Compound & Space group & Case & Method & Mean atomic volume [Å3/atom] & observed \\
\hline
CdS & P42/mnm & - & BEEF-vdW & 28 & CdS (F-43m): volume = 24.81 Å³/atom (diffraction) \\
monoclinic Ag2 Ni2 W1 & C2/m, no. 12 & - & r2SCAN & 14 & - \\
Cr2HgN & Pmmn & - & PBEsol & 13 & - \\
orthorhombic Cu1 W9 & Cmmm, no. 65 & - & GAM & 16 & - \\
orthorhombic Co1 Fe5 Pd6 & Immm, no. 71 & - & PBEsol & 13 & - \\
C16H4Br4N4 & P-1 & - & r2SCAN+D3(BJ) & 14 & - \\
SrPtGa & P213 & - & BEEF-vdW & 26 & - \\
hexagonal Al6 Sr1 Zn4 & P$\bar{6}$m2, no. 187 & - & OFR2 & 18 & - \\
C8H2Cl4O4 & C2/m & at 1.5 GPa & PET-OMat-S+D3(BJ) (machine-learned potential) & 13 & - \\
Pb4GaTaO8 & Cmmm & at 6 GPa & PET-MAD-S 1.6 (machine-learned potential) & 14 & - \\
tetragonal Ga1 In9 Pb2 & P4/mmm, no. 123 & +1.5% biaxial strain in the (010) plane & r2SCAN & 27 & - \\
cubic Au1 Cu1 & Pm$\bar{3}$m, no. 221 & - & EAM (force field) & 14 & Au1 Cu1 (P4/mmm): volume = 14.39 Å³/atom (diffraction) \\
orthorhombic Al6 Cu1 Ni2 & Immm, no. 71 & - & r2SCAN+rVV10 & 15 & - \\
tetragonal Al1 Ni12 Si3 & P4/mmm, no. 123 & +3% uniaxial strain along [001] & r2SCAN & 11 & - \\
tetragonal Al3 Co4 Si1 & P4/mmm, no. 123 & at 10 GPa & optPBE-vdW & 11 & - \\
CoCuIn & I4mm & - & optB88-vdW & 14 & - \\